Calculated properties

According to PBEsol, orthorhombic HfCoSi (space group Pnma, no. 62) (under +3.6% shear between [001] and [100]) has a density of states within about 0.4 eV of the Fermi level of 0.684 states/eV per atom, an energy relative to the unstrained cell of 6.849 meV/atom and a shear stress of 4.247 GPa.

According to HISS, trigonal Ba2SrFe3O9 (space group P-3m1, no. 164) (under +1.5% shear between [11-20] and [1-100]) has a net moment of 0.80 μB per atom.

According to PBEsol, monoclinic FePtNi4 (space group C2/m, no. 12) has a net moment of 0.94 μB per atom.

According to WC, tetragonal Ni4Cu3 (space group I4/mmm, no. 139) has a net moment of 0.23 μB per atom.

According to PBEsol, Rb2TeBr2Cl2I2 (space group C2/m) (remark: doubtful) has a mean electron mass of 0.48 electron masses.

As measured, unstrained Ni3Sn (P63/mmc) has a band gap of 0 eV (metallic, no gap). According to r²SCAN, L12 Ni3Sn (-0.5% biaxial strain parallel to (001)) has a calculated band gap of 0.00 eV.

At the MACE-MPA-0 (machine-learned potential) level, Mg3N2 (space group P-3m1) (+1.5% biaxial strain in the (11-20) plane) shows a volume of 11.8 Å³ per atom.

At the HSE06 level, tetragonal Hf3Ni4 (space group I4/mmm, no. 139) shows an energy of formation of -0.32 eV per atom.

At the PBEsol level, monoclinic Lu5HfN6 (space group C2/m, no. 12) shows a volume of 12.7 Å³ per atom.

According to PET-MAD-S 1.6 (machine-learned potential), tetragonal Hf2RuPdAs2 (space group I-42d, no. 122) (remark: without LO-TO splitting) has a top optical phonon of 228 cm⁻¹.

According to HSE03, tetragonal Sr2CuNiO3Se (space group P4/nmm, no. 129) has a largest spin moment on one atom of 1.260 μB.

According to PBEsol, Ga5AlAs4Sb2 (space group P3m1) (-2.4% biaxial strain in the (0001) plane) has a volume of 23.8 Å³ per atom.

According to rVV10, monoclinic Si4H8N2S2 (space group C2/c, no. 15) (-3% biaxial strain parallel to (100)) has a volume of 13.2 Å³ per atom.

According to r²SCAN, Sc4RhAu2Ga (space group R-3m) (at 4.5 GPa) has a density of states within about 0.2 eV of the Fermi level of 0.577 states/eV per atom.

At the PBEsol level, Ta2Mn2FeAl (space group Cmcm) (remark: without LO-TO splitting) shows a top optical phonon of 458 cm⁻¹.

At the HSE06 level, tetragonal RuGe2 (space group P4/mmm, no. 123) (lattice fixed to that of RuSi2) shows a calculated band gap of 0.00 eV.

At the LDA level, orthorhombic SnSi4C3Ge2 (space group Imm2, no. 44) shows a density of states within about 0.2 eV of the Fermi level of 0.168 states/eV per atom.

According to PBEsol, hexagonal CePt2Zn3 (space group P6/mmm, no. 191) (-3% biaxial strain parallel to (0001)) (remark: doubtful) has a net moment of 0.00 μB per atom.

At the LDA level, cubic NiZn7 (space group Fm-3m, no. 225) (-3.6% biaxial strain parallel to (111)) shows a calculated band gap of 0.00 eV.

According to PET-OMat-S (machine-learned potential), trigonal HfCr3Al2C2 (space group P3m1, no. 156) has a shear modulus (Hill average) of 103.0 GPa, a Young's modulus (Hill average) of 249.2 GPa, an elastic constant C11 of 260.9 GPa, an elastic constant C12 of 54.59 GPa, an elastic constant C13 of 96.34 GPa and an elastic constant C33 of 275.1 GPa.

According to CHGNet 0.3.0 (machine-learned potential), rhombohedral Pb4SnSe2Te3 (space group R-3m, no. 166) (+0.75% biaxial strain parallel to (0001)) has a volume of 32.8 Å³ per atom.

Experimentally, BiO2 (P21/m) has a volume of 23.80 Å³/atom (298 K, diffraction). According to r²SCAN, tetragonal BiO2 (space group I41/amd, no. 141) has a volume of 17.6 Å³ per atom.

At the PBEsol level, orthorhombic AgCd2AlSe4 (space group Pmm2, no. 25) (remark: doubtful: it relaxed to a cell whose proportions differ from the given one's by over 8%) shows a density of states within about 0.4 eV of the Fermi level of 0.051 states/eV per atom and an energy relative to the I-42m order of 53.04 meV/atom.

According to r2SCAN+D3(BJ), C12H8AgN5Se3 (space group C2) has a hole mass (harmonic mean over directions) of 0.628 m_e.

According to HSE06, rhombohedral Fe6NO (space group R-3, no. 148) has a density of states within about 0.2 eV of the Fermi level of 0.309 states/eV per atom, a spin polarisation near the Fermi level of -28.08 % and a largest spin moment on one atom of 3.282 μB.

At the MACE-MPA-0 (machine-learned potential) level, monoclinic Ir5Mn (space group Pm, no. 6) (at 4 GPa) shows a volume of 13.9 Å³ per atom.

According to HSE06, tetragonal ZrTi2Pd5 (space group I4/mmm, no. 139) (remark: doubtful: it includes the strain energy of another functional's geometry) has an energy of formation of -0.78 eV per atom.

At the r²SCAN level, Ce2O2Cl5 (space group Cmmm) shows a density of states within about 0.2 eV of the Fermi level of 0.797 states/eV per atom.

According to SCAN, orthorhombic Hf2TiVO8 (space group Pmm2, no. 25) (at 4.5 GPa) has a density of states within about 0.4 eV of the Fermi level of 0.121 states/eV per atom, a spin polarisation near the Fermi level of 98.68 % and a largest spin moment on one atom of 1.015 μB.

According to PBEsol, rhombohedral Sc2InN (space group R-3m, no. 166) (ε = +2% along [0001], all other strain components zero) has a density of states within about 0.2 eV of the Fermi level of 0.529 states/eV per atom, a mean Fermi velocity of 4.411 10⁵ m/s, an energy relative to the unstrained cell of 4.058 meV/atom and a uniaxial stress, positive in tension of 3.961 GPa.

According to MACE-MPA-0+D3(BJ) (machine-learned potential), In2TaNbO8 (space group P2) has an energy of formation of -2.47 eV per atom.

According to r²SCAN, orthorhombic BaSr3O3 (space group Imm2, no. 44) ((001) biaxial strain, ε∥ = +1%, ε⊥ = 0) has a calculated smallest direct gap of 0.430 eV.